hexagonal tungsten carbide (#187), under uniaxial strain of -2.4% in the [1-100] direction by LDA => average volume per atom 10.0 Å³/atom [measured: unstrained WC (P-6m2): volume 10.38 Å³/atom (300 K, diffraction)]
NbTi2Te4 (#12) by r2SCAN => average volume per atom 25.1 Å³/atom
VZrS4 (#164) by r2SCAN+D3(BJ)-ATM => average volume per atom 20.2 Å³/atom
In2AuSb (Amm2) by PET-OMat-S (machine-learned potential) (remark: doubtful: it relaxed to a cell whose proportions differ from the given one's by over 8%) => average volume per atom 28.6 Å³/atom